Computed values

r2SCAN predicts that BaTi2HfO6 [P4/mmm] has a volume of 12 Å³/atom.
r2SCAN gives Li4BaMgSi2 [Pmm2, orthorhombic] (biaxial ε∥ = -1.2%, (100) plane) a volume of 21 Å³/atom.
PBEsol gives TaWTi6C8 [P2/m, monoclinic] (uniaxial strain ε = -2.25% along [010]) a volume of 10 Å³/atom.
LDA predicts that CdSiN2 [R3m] has a volume of 12 Å³/atom.
PET-OMat-S (machine-learned potential) gives Bi3V3N8 [Pm] a volume of 16 Å³/atom.
LDA gives thorium monosilicide [P6_3/mmc, hexagonal] (uniaxial strain ε = -1.5% along [0001]) a volume of 32 Å³/atom. In the lab, unstrained ThSi (Pnma) shows a volume of 24.08 Å³/atom (diffraction).
PBE predicts that rutile magnesium difluoride [P4_2/mnm, tetragonal] has a volume of 11 Å³/atom. Experiment gives MgF2 (P42/mnm) a volume of 10.73 Å³/atom (diffraction).
PET-OMat-S (machine-learned potential) predicts that ZrWTe8 [P422, tetragonal] has a volume of 30 Å³/atom.
PBEsol gives GaAlO3 [R-3, rhombohedral] a volume of 9 Å³/atom.
optB88-vdW predicts that sodium iron arsenide [P4/nmm, tetragonal] (biaxial ε∥ = -1.2%, (001) plane) has a volume of 17 Å³/atom.
r2SCAN gives RuMoCN [P63mc] a volume of 10 Å³/atom.
r2SCAN gives B2 LuIr [Pm-3m, cubic] (biaxial ε∥ = -0.5%, (001) plane) a volume of 19 Å³/atom. When unstrained LuIr (Pm-3m) is measured, the volume is 18.50 Å³/atom (diffraction).
rev-vdW-DF2 predicts that hafnium(IV) telluride [P-3m1, trigonal] has a volume of 30 Å³/atom.
r2SCAN+D3(BJ) gives tellurium(II) bromide [P4_2/mnm, tetragonal] a volume of 42 Å³/atom.
r2SCAN predicts that Ba2PbTiO6 [Pmm2] (-2.4% uniaxial strain along [100]) has a volume of 14 Å³/atom.
MACE-MPA-0 (machine-learned potential) gives ordered Ba0.5Ca0.5Hf0.5Ti0.5O3 [I-4, tetragonal] (biaxial ε∥ = -1.5%, (001) plane) a volume of 13 Å³/atom.
PBEsol predicts that ordered Ge0.5Si0.5O2 [P-42_1m, tetragonal] (biaxial ε∥ = +1.2%, (100) plane) has a volume of 9 Å³/atom.
PBE gives tetragonal PbTiO3 [P4mm] (remark: doubtful: it relaxed to a cell whose proportions differ from the given one's by over 8%) a volume of 14 Å³/atom. Measurements on it find a volume of 12.62 Å³/atom (298 K, diffraction).
MACE-MPA-0 (machine-learned potential) gives L21 ZnCo2Ge a volume of 12 Å³/atom.
PBE predicts that Li2AgSn [F-43m, cubic] has a volume of 18 Å³/atom. Measurements on Li2AgSn (F-43m) find a volume of 17.58 Å³/atom (diffraction).
r2SCAN+rVV10 gives lead sulphate [Pmn2_1, orthorhombic] a volume of 14 Å³/atom.
PBE+D3(BJ) predicts that demicheleite-(Br) (bismuth thiobromide) has a volume of 27 Å³/atom. Measurements on it find a volume of 26.00 Å³/atom (diffraction).
rVV10 gives Ge2V2Te5 [P3m1, trigonal] a volume of 28 Å³/atom.
SevenNet-l3i5 (machine-learned potential) predicts that Sc3InAl2N6 [Cm, monoclinic] (biaxial ε∥ = +0.75%, (001) plane) has a volume of 11 Å³/atom.
PET-MAD-S 1.6 (machine-learned potential) predicts that In2Ga3N2As3 [Imm2, orthorhombic] (uniaxial strain ε = +1% along [100]) has a volume of 20 Å³/atom.
PET-OMat-S (machine-learned potential) predicts that vacancy-ordered double perovskite caesium hexachloroplatinate has a volume of 33 Å³/atom. When it is measured, the volume is 29.35 Å³/atom (diffraction).
r2SCAN gives TaNb5Sb6 [Cm, monoclinic] a volume of 21 Å³/atom.
PBE predicts that Ta6CN2 [P-31m] (P-31m order with 67% unlike pairs) has a volume of 14 Å³/atom.
PET-MAD-S 1.6 (machine-learned potential) predicts that dinickel germanide [Pnma, orthorhombic] (biaxial ε∥ = -1.5%, (001) plane) has a volume of 11 Å³/atom.
PBE predicts that TiWO5 [Pmn2_1, orthorhombic] (biaxial ε∥ = -1%, (001) plane) has a volume of 13 Å³/atom.
LDA gives WMoO6 [P4cc] a volume of 13 Å³/atom.
PET-OMAD-S (machine-learned potential) gives ordered Ba1.5Sr0.5ZrNbO6 [I4mm, tetragonal] (uniaxial strain ε = -0.5% along [001]) a volume of 14 Å³/atom.